Computed values

Within DFT (r2SCAN), CuHf3N4 (space group Pm-3m) is found to have a formation energy per atom of -1.52 eV per atom.

Within PBEsol+D3(BJ), Cu2MgGeTe4 (space group I-42m) (+1.5% biaxial strain in the (001) plane) is found to have a mean atomic volume of 27.1 A^3/atom.

KTaO3 (space group Cmmm) was studied in DFT-PBEsol, where its formation energy per atom equals -2.71 eV per atom. Measurements on KTaO3 (perovskite, Pm-3m) find a formation enthalpy of -1408 kJ/mol (powder, calorimetry).

Within r2SCAN+rVV10, SnZr2 (space group Cmmm) is found to have a formation energy per atom of -0.53 eV per atom.

Within SCAN+rVV10, Al3Mn4Si (space group P4/mmm) (+0.75% biaxial strain in the (001) plane) is found to have a total magnetic moment per atom of 1.04 μ_B/atom.

AlAu3 (space group P6_3/mmc) was studied in DFT (r2SCAN), where its crystal density equals 15.31 g/cm3, its ⟨dNN⟩ equals 2.823 Å, its a-axis length equals 5.797 Å, its c equals 4.605 Å and its ⟨d⟩ from the Au site to its 12 NNs equals 2.877 Å.

Within DFT (r2SCAN), TiZr2HfN2 (space group Amm2) is found to have a mean atomic volume of 15.0 A^3/atom.

Within DFT (r2SCAN), MoTi3Ge2 (space group P-3m1) is found to have a phonon-induced electrical resistivity parallel to the basal plane at 300 K of 88.64 uOhm cm, a phonon-limited electrical resistivity ρc at 300 K of 42.34 uOhm cm, a total EPC strength λ of 0.689 and an electronic MFP λe (T = 300 K) of 2.433 nm.

Within DFT-PBEsol, Al3GaAsP2Sb (space group Amm2) (remark: doubtful: the gap is so narrow that the bands may be inverted) is found to have an electron band mass of 0.10 m_e.

Within hybrid DFT (HSE06), PbSrSSe (space group P4/mmm) is found to have a formation energy per atom of -1.42 eV per atom.

GaAlIn2S4 (space group P1) was studied in hybrid DFT (HSE06), where its electron band mass equals 0.39 m_e.

Bi2STeBr2 (space group P3m1) was studied in optB88-vdW, where its calculated Eg (direct) equals 1.065 eV.

ordered Mo0.4W0.6C (space group Amm2) was studied in vdW-DF3-opt1, where its near-Fermi-level density of states (DOS, window half-width ≈ 0.2 eV) equals 0.185 states/eV per atom.

Sc2AlGaW2O12 (space group P-3) was studied in hybrid DFT (HSE06), where its crystal density equals 6.514 g/cm3, its ⟨dNN⟩ equals 1.934 Å, its a-axis length equals 5.068 Å, its c equals 8.552 Å, its average bond length from Al to its 6 closest atoms equals 1.960 Å and its average bond length from Ga to its 6 closest atoms equals 2.034 Å.

Cs2PbCl2At2 (space group I4/mmm) (+2% uniaxial strain along [110], other dimensions held) was studied in hybrid DFT (HSE06), where its calculated energy gap equals 3.06 eV.

Within r2SCAN+D3(BJ), SeS (space group P1) (remark: doubtful: it relaxed to a cell whose proportions differ from the given one's by over 8%) is found to have a wavenumber of the lowest-lying optical phonon at the Brillouin zone centre (negative if imaginary) of 64.93 1/cm.

Within LC-ωPBE, SrLi2I4 (space group C2/m) (remark: without LO-TO splitting) is found to have a highest Γ-point phonon frequency of 315 1/cm.

GaHgCdAgTe4 (space group I-4) was studied in DFT-PBEsol, where its formation energy per atom equals -0.24 eV per atom.

BiGa2AgSe2 (space group I-4m2) was studied in DFT-PBEsol, where its mean atomic volume equals 26.9 A^3/atom.

Within DFT (LDA), B19 AuTi (+1.5% biaxial strain in the (001) plane) is found to have a total magnetic moment per atom of 0.23 μ_B/atom.

TaZr2Te6 (space group P-3m1) was studied in HISS+SOC, where its calculated energy gap equals 0.00 eV.

La2Se3S (space group Imm2) was studied in DFT-PBEsol, where its VRH shear modulus G equals 21.40 GPa, its modulus of elasticity (Hill average) equals 55.86 GPa, its highest zone-center phonon frequency of the computed cell equals 394.2 1/cm, its mixing enthalpy with respect to Immm LaSe2 and Immm LaS2 equals 27.85 meV atom⁻¹, its νH equals 0.305 and its longitudinal acoustic velocity (polycrystalline average) equals 3.739 km/s.

Within DFT-PBEsol, GaKSe2 (space group C2/c) (+0.8% biaxial strain in the (001) plane) (remark: without LO-TO splitting) is found to have a highest Γ-point phonon frequency of 280 1/cm.

CuPt-type In0.5Ga0.5P (+3% biaxial strain in the (10-10) plane) was studied in GFN1-xTB (tight binding), where its E_strained − E_unstrained equals 16.87 meV atom⁻¹ and its mean biaxial stress (tension positive) equals 3.636 GPa.